Simulation summary

Calculations on NbTiN (P31m) with r2SCAN yield a mean atomic volume of 12.8 Å³/atom.

Calculations on MoSeTe (R3m) (-1.5% biaxial strain in the (0001) plane) with vdW-DF-cx yield a mean atomic volume of 21.8 Å³/atom.

Calculations on the lithium yttrium selenide LiYSe2 (P4/mmm, No. 123) with HSE06 yield a mean atomic volume of 22.8 Å³/atom.

Calculations on the Ti-Pd compound TiPd2 (I4/mmm, No. 139) (-1% uniaxial strain along [001]) with r2SCAN yield a mean atomic volume of 15.2 Å³/atom.

Calculations on Na2BaSiSe4 (I-42m, No. 121) with vdW-DF-C09 yield a mean atomic volume of 27.5 Å³/atom.

Calculations on the Ti-Zn-In compound Ti3Zn2In (P4/mmm, No. 123) with HSEsol yield a mean atomic volume of 16.0 Å³/atom.

Calculations on KMgBN2 (I-4m2, No. 119) with PET-OMAD-S (machine-learned potential) yield a mean atomic volume of 18.1 Å³/atom.

With PBEsol, we obtain for LiSr2NTe (P4/mmm, No. 123) a mean atomic volume of 23.0 Å³/atom.

With PBEsol, we obtain for the sodium aluminum sulfide NaAlS2 (C2/c, No. 15) a mean atomic volume of 21.3 Å³/atom.

With PBEsol, we obtain for Mg3Te2S (Cc, No. 9) (+1.5% biaxial strain in the (001) plane) a mean atomic volume of 29.8 Å³/atom.

With MACE-MPA-0 (machine-learned potential), we obtain for wurtzite cadmium sulfide (-1% uniaxial strain along [0001]) a mean atomic volume of 26.2 Å³/atom. Experimentally, unstrained CdS (P63mc) has a volume of 25.12 Å³/atom (diffraction).

With HSE06, we obtain for ScPd2Zn2 (P-3m1) a mean atomic volume of 17.7 Å³/atom.

Calculations on the zinc mercury selenide ZnHgSe2 (Cm, No. 8) with r2SCAN yield a mean atomic volume of 26.0 Å³/atom.

With r2SCAN, we obtain for Pb5GeSe6 (C2/m, No. 12) a mean atomic volume of 28.3 Å³/atom.

Calculations on the Zr-Ti-Sn compound Zr5TiSn2 (I4/mmm, No. 139) with HSE06 yield a mean atomic volume of 21.5 Å³/atom.

With r2SCAN+rVV10, we obtain for the gallium aluminum arsenide GaAl6As7 (I-4m2, No. 119) a mean atomic volume of 22.7 Å³/atom.